formula  space group  system  theory  remark  result  experiment
Ti3SiC2 MAX phase  -  -  HSEsol  -  ΔEf -1.00 eV/atom  -
C14 YOs2  #194  -  PBE0  -  unit cell dimension a 5.225 angstrom; lattice constant c 8.986 angstrom  a = 5.307, c = 8.79 Å (hexagonal Laves C14, MgZn2-type, 300 K, powder XRD)
HgSb4S8  C2/c  -  HSE06+D3  -  calculated minimum vertical gap between the valence and conduction bands 1.77 eV  -
stibnite Sb2S3  -  -  revPBE+D3  -  elastic tensor component C33 71.7 GPa; elastic tensor component C44 40.1 GPa; elastic tensor component C66 14.8 GPa  -
cubic Laves phase NbCr2  -  -  revPBE+D3  -  ΔEf -0.02 eV/atom  formation enthalpy = -5 kcal/mol (298 K)
monoclinic Ba(N3)2  #11  -  HSE06  of the electrons alone, at long wavelengths  n 1.68; birefringence magnitude 0.307  -
Cs-I  -  -  r²SCAN+D3  -  total magnetic moment per atom 0.00 μ_B/atom  -
trigonal (NH4)6Sb4(SO4)3F12  #143  -  revPBE+D3  -  ΔEf -1.20 eV/atom  -
tetragonal Na2MnGe2Se6  #140  -  optB88-vdW  -  volume per atom 26.3 Å³ per atom  volume = 26.19 Å³/atom (153 K, diffraction)
monoclinic K2EuSiSe5  #14  -  HSEsol  -  ΔEf -1.24 eV/atom  -
monoclinic Tl2CeP2S7  #14  -  PBE  -  total magnetic moment per atom 0.08 μ_B/atom  -
eulytite (Bi4Si3O12)  -  r2SCAN+rVV10 optimized structure  r2SCAN  of the electrons alone, at long wavelengths  n 2.00; birefringence magnitude 0.000  refractive index = 2.05 (at 589 nm)